Crystal; Space group; Case; experiment; Method; Result
Sr2GeSe4; Ama2; -2.25% biaxial strain in the (001) plane, other dimensions held; unstrained Sr2GeSe4 (Ama2): band gap = 2.0 eV (optical); r2SCANh; theoretical Eg^dir 2.648 eV
Al₄PAsSb₂; R3m; shear strain of +3.6% between the [1-100] and [11-20] directions; -; DFT-HSE06; "average nearest-neighbor distance ⟨dNN⟩ 2.489 angstrom; minimum first-shell coordination distance d_min of Sb 2.588 angstrom; longest Sb–X distance (X = first-shell neighbor) 2.659 angstrom"